First-principles data

* AsSe2 (C2): hybrid DFT (HSE06) calculated lowest direct bandgap 2.18 eV, calculated band gap including spin-orbit coupling 1.93 eV
* Bi2Te2O5(TeO3)2 (P21/c): hybrid DFT (HSE06) calculated lowest direct bandgap 4.20 eV, calculated band gap including spin-orbit coupling 3.74 eV, crystallographic density D_x 6.76 g/cm^3, energy relative to competing phases -4 meV/atom; vs experimental value: Bi2Te2O5(TeO3)2 (chekhovichite, P21): density = 6.88 g/cm³ (measured specific gravity)
* Cu2SiTe3 (Cc): r²SCANh calculated lowest direct bandgap 1.02 eV, crystallographic density D_x 5.74 g/cm^3, energy relative to competing phases 7 meV/atom; vs experimental value: Cu2SiTe3 (cubic or tetragonal): density = 5.47 g/cm³ (300 K)
* Al2MnSi (P4_2/mnm, #136): DFT (r2SCAN) calculated lowest direct bandgap 0.57 eV
* Ba3O9SrTa2 (P6_3/mmc, #194): hybrid DFT (HSE06) calculated lowest direct bandgap 5.55 eV, calculated band gap including spin-orbit coupling 5.51 eV, crystallographic density D_x 6.69 g/cm^3, energy relative to competing phases 18 meV/atom
* SeSi2 (Cmcm, #63): r²SCAN+D4 calculated lowest direct bandgap 0.08 eV, calculated band gap including spin-orbit coupling 0.08 eV
* HoO6TaTi (P2_1/c, #14): r²SCANh (remark: 4f levels left out) calculated lowest direct bandgap 4.87 eV, calculated band gap including spin-orbit coupling 4.85 eV
* CuPt-ordered GaAs0.5P0.5: HSE06+D3 calculated lowest direct bandgap 2.02 eV, calculated band gap including spin-orbit coupling 1.87 eV, crystallographic density D_x 4.89 g/cm^3, energy relative to competing phases 12 meV/atom; vs experimental value: GaAs0.5P0.5 (alloy, F-43m): band gap = 2.0 eV (300 K); GaAs0.5P0.5 (alloy, F-43m): smallest direct gap = 2.04 eV (polycrystal, 1e+17 carriers per cm³, 300 K, electroreflectance)
* Ca2ClP (R-3m, #166): hybrid DFT (HSE06) calculated lowest direct bandgap 2.55 eV
* AlF5Na2 (Cmcm, #63): hybrid DFT (HSE06) calculated lowest direct bandgap 8.75 eV
* BaLaCuS3 (Pnma): hybrid DFT (HSE06) calculated lowest direct bandgap 1.92 eV
* ordered Cs0.5K0.5ClO4 (R-3m, #166): hybrid DFT (HSE06) calculated lowest direct bandgap 7.89 eV
* HgTeSe2 (C2/m): rev-vdW-DF2 calculated lowest direct bandgap 0.53 eV
* Dy2GeI2 (R-3m): HSE06+D3 (remark: 4f levels left out) calculated lowest direct bandgap 0.82 eV, calculated band gap including spin-orbit coupling 0.26 eV
* ordered Mg0.75Zn0.25O (Cm, #8): hybrid DFT (HSE06) calculated lowest direct bandgap 4.32 eV
* MgZr(BO3)2 (R-3): hybrid DFT (HSE06) calculated lowest direct bandgap 6.17 eV
* HfSnO4 (Cmmm): HSE06+D3 calculated lowest direct bandgap 4.28 eV, crystallographic density D_x 8.24 g/cm^3, energy relative to competing phases 35 meV/atom
* Ca2OS (Pmmn, #59): hybrid DFT (HSE06) calculated lowest direct bandgap 3.57 eV, crystallographic density D_x 2.77 g/cm^3, energy relative to competing phases 79 meV/atom
* AsBeNa (P6_3/mmc, #194): hybrid DFT (HSE06) calculated lowest direct bandgap 2.10 eV, crystallographic density D_x 3.16 g/cm^3, energy relative to competing phases -107 meV/atom; vs experimental value: density = 3.16 g/cm³ (Ni2In type, directly measured density)
* Li2W2O7 (P-1): hybrid DFT (HSE06) calculated lowest direct bandgap 5.30 eV, calculated band gap including spin-orbit coupling 5.20 eV, crystallographic density D_x 5.98 g/cm^3, energy relative to competing phases 7 meV/atom; vs experimental value: optical gap = 4.03 eV (powder, absorption onset in UV-Vis diffuse reflectance), band gap = 4.03 eV (powder, UV-Vis diffuse reflectance)
* CNNaO (R3m, #160): hybrid DFT (HSE06) calculated lowest direct bandgap 6.17 eV
* wurtzite AsGa (P6_3mc, #186): hybrid DFT (HSE06) calculated lowest direct bandgap 1.35 eV, calculated band gap including spin-orbit coupling 1.23 eV; vs experimental value: AsGa (F-43m): band gap = 1.43 eV (bulk); AsGa (phase not stated): band gap = 1.42 eV (298 K, direct, intrinsic)
* Al2O5V (Cmcm, #63): hybrid DFT (HSE06) calculated lowest direct bandgap 2.27 eV, crystallographic density D_x 3.85 g/cm^3, energy relative to competing phases 27 meV/atom
* ClSb2Se (R-3m, #166): hybrid DFT (HSE06) calculated lowest direct bandgap 0.21 eV
* skutterudite Ge3Rh2S3: hybrid DFT (HSE06) calculated lowest direct bandgap 1.36 eV
* CaO3Sn (Pnma, #62): hybrid DFT (HSE06) calculated lowest direct bandgap 4.28 eV
* Ag2C2CaO6 (P-1, #2): hybrid DFT (HSE06) calculated lowest direct bandgap 3.96 eV
* gamma-In2Se3 (P61): hybrid DFT (HSE06) calculated lowest direct bandgap 1.98 eV; vs experimental value: band gap = 1.81 eV (γ)
* HgO6Rb2Te2 (R-3m, #166): hybrid DFT (HSE06) calculated lowest direct bandgap 3.76 eV, calculated band gap including spin-orbit coupling 3.68 eV, crystallographic density D_x 5.57 g/cm^3, energy relative to competing phases 56 meV/atom
* Y6FeSi2S14 (P3): hybrid DFT (HSE06) calculated lowest direct bandgap 2.66 eV
* O2SSc2 (P6_3/mmc, #194): DFT (r2SCAN) calculated lowest direct bandgap 3.13 eV
* orthorhombic LaO3Sc (Pnma, #62): r²SCANh calculated lowest direct bandgap 5.51 eV, crystallographic density D_x 5.81 g/cm^3, energy relative to competing phases -65 meV/atom; vs experimental value: band gap = 6.0 eV (onset of optical conductivity), density = 5.786 g/cm³ (perovskite, from unit-cell volume)